CoZr$_2$S$_4$ (cobalt zirconium sulfide) (Cm, No. 8) was studied in DFT-r2SCAN, where its net magnetic moment μ equals 0.14 μB per atom.

monoclinic CsRbPo5 (Cm) was studied in r2SCAN+rVV10, where its NN Po–Po separation equals 3.10 angstrom, its d$_{NN}$(Rb–Po) equals 3.86 angstrom and its d$_{NN}$(Cs–Po) equals 3.88 angstrom.

Within DFT-r2SCAN, intermetallic La$_2$Ni$_{16}$In (R3m, No. 160) is found to have a 5s-projected electron count per In site in the occupied bands of 1.3, a normalized first moment of the occupied In 5s projected density of states about E$_F$ of -7.14 eV, a 5p-projected electron count per In site in the occupied bands of 2.5 and a normalized first moment of the occupied In 5p projected density of states about E$_F$ of -4.39 eV.

KAgSeF6 (P312) was studied in r2SCAN with spin–orbit coupling, where its SOC-induced valence-band spin splitting equals 0.00 meV, its conduction-band spin splitting Δ$_c$ equals 0.00 meV and its linear spin-splitting coefficient of the conduction band equals 0.08 eV Å.

Within DFT-r2SCAN, intermetallic Mg$_2$Pd$_4$Al$_3$ (C2/m, No. 12) is found to have an electric field gradient V$_{zz}$ at Mg of 1.06 ×10²¹ V/m², an EFG asymmetry parameter η at the Mg site of 0.00, a Mg NQCC (absolute value) of 5.09 MHz and a position of the highest-frequency peak in the magnesium NQR spectrum of 1.53 MHz.

Within DFT-r2SCAN, YPt$_2$B$_2$C (I4/mmm, No. 139) is found to have an ω$_p$ of 5.15 eV, a root mean square (RMS) electron velocity on the Fermi surface of 5.81 ×10⁵ m/s, an interconnect figure of merit ρλ of 12.5 ×10⁻¹⁶ Ω m², a minimum plasma energy ħω_p of 5.07 eV, a maximum plasma frequency of 5.31 eV and a resistivity × MFP along the best axis of 12.4 ×10⁻¹⁶ Ω m².

Within r2SCAN+U, Zn3Fe2(SeO3)6 (P21/c) is found to have an atomic volume of 13.8 A^3/atom. In experiments on it, the volume is 13.73 Å³/atom (293 K, diffraction).

Within DFT-r2SCAN, Mg5Zr (C2/m) is found to have a CIE L* of 85, a CIE a* of 1, a b* of -3 and a C* (CIELAB color) of 3.